LDA gives a nanosheet of C (R-3m) (2-layer slab) an electron affinity (EA) of 4.64 eV. Measurements on C (graphene, P6/mmm) find an electron affinity of 4.6 eV (monolayer).
PBE+D3(BJ) gives the (010) surface of MgSiSb2 (Pna21) (9.0 Å film) an electron affinity (EA) of 3.98 eV.
LDA gives InGa2As3(010) surface (Imm2) (12.2 Å thick) an electron affinity (EA) of 4.43 eV.
PBEsol predicts that In2AlSb2As(11-20) surface (P3m1) (4.4 Å thick) has an electron affinity (EA) of 3.71 eV.
HSE06@PBE gives cubic BAs(110) surface (F-43m) (15.2 Å thick) an electron affinity (EA) of 4.38 eV.
PBE+D3(BJ) gives a (10-10) film of ZnSe (about 10 Å thick, with O for the outermost Se) an electron affinity (EA) of 4.56 eV.
PBE0@PBE gives Mg3P2(111) surface (Pn-3m) (3.5 Å thick) an electron affinity (EA) of 2.37 eV.
LDA gives a nanosheet of BiSb3Te6 an electron affinity (EA) of 4.49 eV.
PW91 predicts that hexagonal LaCl3(0001) surface (6.6 Å thick) has an electron affinity (EA) of 3.37 eV.
PBE gives the (010) surface of Al5PAs4 (Cm) (8.0 Å film) an electron affinity (EA) of 4.29 eV.
r2SCAN predicts that ordered ZnS0.5Se0.5(11-20) surface (P3m1) (5.9 Å thick) has an electron affinity (EA) of 3.40 eV.
PBEsol gives Ta2O5(010) surface (Pmmn) (6.5 Å thick) an electron affinity (EA) of 3.77 eV. In the lab, Ta2O5 (phase not stated) shows an electron affinity of 3.3 eV.
PW91 predicts that a thin film exposing the (010) face of InGaAlAs3 (~10 Å thick ({100} of the parent tetragonal lattice)) has an electron affinity (EA) of 4.19 eV.
PBEsol predicts that ordered Si0.5Ge0.5O2(110) surface (C2221) (5.0 Å thick) (remark: doubtful: the cells may differ in a second way, such as a distortion that only some of them made, so their differences needn't come from the stated change) has an electron affinity (EA) of 4.30 eV.
LDA predicts that ZrSiC2(11-20) surface (R3m) (9.9 Å thick) has an electron affinity (EA) of 3.14 eV.
PBE+D3(BJ) predicts that the (010) surface of InTe (C2/m) (8.9 Å film) has an electron affinity (EA) of 4.38 eV.
LDA gives a nanosheet of WSSe (P-3m1) (2-layer slab) an electron affinity (EA) of 3.68 eV.
PBE gives MgZnSSe(11-20) surface (P3m1) (6.1 Å thick) an electron affinity (EA) of 3.36 eV.
HSE06@PBE predicts that 2H-GaP(11-20) surface (7.7 Å thick) has an electron affinity (EA) of 3.54 eV. When GaP (cubic, F-43m) is measured, the electron affinity is 4 eV.
rSCAN predicts that a nanosheet of alpha-GeSe (Pnma) (layer count 1) has an electron affinity (EA) of 3.37 eV. When GeSe (Pnma) is measured, the electron affinity is 4.27 eV (ionisation energy less the band gap).
rev-vdW-DF2 gives a nanosheet of 2H-WTe2 (4-layer slab) an electron affinity (EA) of 3.96 eV.
PBE gives a thin film exposing the (110) face of HgTe (approx. thickness 7 Å, Se instead of the outermost Te) an electron affinity (EA) of 4.85 eV.
HSE06 predicts that a sheet of LiBiCl4 (C2/m) (2 layers) has an electron affinity (EA) of 4.36 eV.
PBE gives a nanosheet of Hf2S2TeSe an electron affinity (EA) of 5.15 eV.